Computed values

- tetragonal perovskite TiPbO₃, +2.4% axial strain along [110] at fixed cross-section: DFT-HSE06 calculated smallest direct gap 3.489 eV
- rhombohedral Li₂GeTeO₆ (R3, no. 146): revTPSS calculated smallest direct gap 2.015 eV [lab value: band gap = 4.65 eV (powder, diffuse reflectance)]
- cubic PbSe (Fm-3m, no. 225), using the PbS cell parameters: PET-MAD-S 1.6 (machine-learned potential) (remark: without LO-TO splitting) top optical phonon 84 cm⁻¹ [lab value: unstrained PbSe (NaCl type, Fm-3m): zone-centre TO phonon = 44 cm⁻¹ (77 K)]
- B2 CoTi (Pm-3m, no. 221): DFT-PBE density of states within about 0.2 eV of the Fermi level 0.954 states/eV per atom, mean Fermi velocity 3.368 10⁵ m/s, spin polarisation near the Fermi level 36.28 %, largest spin moment on one atom 0.912 μB
- rock-salt SnAs (Fm-3m, no. 225), applied [110]–[001] shear of +3.6%: DFT-r2SCAN density of states within about 0.2 eV of the Fermi level 0.317 states/eV per atom, mean Fermi velocity 14.70 10⁵ m/s
- Ge7C (P3m1): MS2 (remark: doubtful) density of states within about 0.2 eV of the Fermi level 0.065 states/eV per atom
- cubic Rh₂Sb (Fm-3m, no. 225): optB86b-vdW elastic constant C44 48.16 GPa, Poisson's ratio (Hill average) 0.360, longitudinal speed of sound in a polycrystal 4.896 km/s, transverse speed of sound in a polycrystal 2.289 km/s, elastic Debye temperature 292.5 K
- hexagonal PtCs₂ (P6₃/mmc, no. 194): PET-OMat-S (machine-learned potential) volume 40.7 Å³ per atom
- orthorhombic TiCaO₃ (Amm2, no. 38): AM05 volume 11.5 Å³ per atom [lab value: TiCaO3 (Pnma): volume = 11.17 Å³/atom (diffraction)]
- tetragonal In₂Te₅ (I4/m, no. 87): rev-vdW-DF2 (remark: without LO-TO splitting) top optical phonon 181 cm⁻¹
- orthorhombic Al₄CuAu (Cccm, no. 66), uniaxial strain ε = +1.2% along [100]: EAM (force field) volume 17.3 Å³ per atom
- trigonal ordered Ge₀.₇₅Sn₀.₂₅ (P3m1, no. 156): GFN1-xTB (tight binding) lowest optical phonon at the zone centre (negative if imaginary) 27.93 cm⁻¹